Computed values

Formula; Space group; System; Method; Remark; Volume [Å³ per atom]; experiment
NiPd; P63/mmc; -; EAM (force field); -; 13; -
ordered SrHf0.5Zr0.5O3; Amm2; -; r2SCAN; -; 14; -
Sr2PbHfO6; Fm-3m; -; LDA; -; 14; -
ordered PbTi0.5Hf0.5O3; Amm2; -; PBEsol; doubtful; 13; -
Fe3NiB4; Pm; +0.8% biaxial strain in the (010) plane; PET-OMat-S (machine-learned potential); -; 8; -
ordered In0.25Ga0.25Al0.5N; Pm; (010) biaxial strain, ε = +1.5%; SevenNet-0 (machine-learned potential); -; 12; -
ordered Ge0.1Si0.9; I-4; -; PBE; -; 21; -
trigonal Te; -; -; CHGNet 0.3.0+D3(BJ) (machine-learned potential); -; 34; volume 34.00 Å³/atom (diffraction)